Simulation summary

DFT-LDA predicts that ScCl₃ (R3̄) has a cell volume per atom of 23.8 Å^3/atom. When it is measured, the volume is 26.11 Å³/atom (293 K, diffraction). revPBE gives BaZnF₄ (Cmc2₁) a formation energy of -2.99 eV/atom. r2SCAN0 gives K₂Si₄O₉ wadeite a lattice parameter a of 6.582 Å and a cell length c of 9.481 Å. Experiment gives it a = 6.612, c = 9.51 Å (diffraction). AM05 gives MnB₄ (P2₁/c) a total magnetic moment per atom of 0.00 Bohr magnetons per atom. r2SCAN0 gives CuSe3Br (Pmna) a lattice parameter a of 14.333 Å, a unit cell dimension b of 4.755 Å and a cell length c of 7.636 Å. In the lab, it shows a = 14.363, b = 4.488, c = 7.696 Å (diffraction, on the paper's own axes). HSEsol gives orthorhombic BiNbO₄ a calculated electronic band gap of 4.27 eV. In experiments on it, the optical gap is 3.08 eV (at an unstated temperature, by diffuse reflectance, on a polycrystal). MS2 predicts that CrOCl (Pmmn) has a cell volume per atom of 16.9 Å^3/atom. vdW-DF-cx gives YNiAl₂ (Cmcm) a cell volume per atom of 17.5 Å^3/atom. vdW-DF2 predicts that chalcopyrite CuGaSe₂ has a formation energy of -0.49 eV/atom. Experiment gives CuGaSe2 (I-42d) a formation enthalpy of -316.6 kJ/mol. rVV10 gives scheelite-type PbWO₄ (I4₁/a) a calculated lowest direct bandgap of 3.30 eV. In the lab, it shows an optical gap of 4.3 eV (exciton peak from polarized reflectivity). r2SCAN0 predicts that KNb₃O₈ (Cmcm) (geometry optimized with r2SCAN) has a calculated lowest direct bandgap of 5.35 eV. vdW-DF-cx gives ThOSe (P4/nmm) a formation energy of -3.03 eV/atom. r2SCAN0 gives CrC₆O₆ (Pnma) a lattice parameter a of 11.657 Å, a unit cell dimension b of 11.027 Å and a cell length c of 6.295 Å. Measurements on CrC6O6 (Pnma) find a = 11.769, b = 11.092, c = 6.332 Å (diffraction, on the paper's own axes). r2SCAN+rVV10 gives anglesite (PbSO₄) a formation energy of -1.64 eV/atom. As measured, PbSO4 (Pnma) has a formation enthalpy of -920 kJ/mol (anglesite, 298 K). BEEF-vdW gives DyVO4 (I41/amd) a lattice parameter a of 7.220 Å and a cell length c of 6.343 Å. When it is measured, a = 7.143, c = 6.313 Å (diffraction). G0W0 from r2SCAN, plus r2SCAN's shift by spin-orbit coupling predicts that TlAsSe₂ (P2₁/c) (structure relaxed with r2SCAN+rVV10) has a calculated electronic band gap of 1.71 eV. GGA-PBEsol predicts that α-MoO₃ (Pnma) has a cell volume per atom of 13.8 Å^3/atom. Experiment gives MoO3 (Pnma) a volume of 12.69 Å³/atom (diffraction). BLYP gives L12 Pd₃Sn (Pm3̄m) a lattice parameter a of 4.129 Å. Measurements on it find a = 3.974 Å (polycrystal, powder XRD). r2SCANh predicts that calcite-type MnCO₃ has a formation energy of -1.81 eV/atom. When it is measured, the formation enthalpy is -211 kcal/mol, or -1.83 eV/atom (298 K, precipitated). vdW-DF2 gives cubic Co₃O₄ a cell volume per atom of 10.2 Å^3/atom. Experimentally, it has a volume of 9.43 Å³/atom (296 K, diffraction). DFT-LDA predicts that LaAu₂Ge₂ (I4/mmm) has a formation energy of -0.66 eV/atom. r2SCAN+D3 gives A15 Cr₃Ga a lattice parameter a of 4.822 Å. Experimentally, it has a = 4.64 Å (Cr3Si type). HSE predicts that Eu₃In₂P₄ (Pnnm) has a cell volume per atom of 26.1 Å^3/atom. In the lab, it shows a volume of 25.59 Å³/atom (90 K, diffraction). rVV10 predicts that K2Hg(CN)4 (Fd-3m) has a cell volume per atom of 23.7 Å^3/atom. Measurements on it find a volume of 23.61 Å³/atom (diffraction).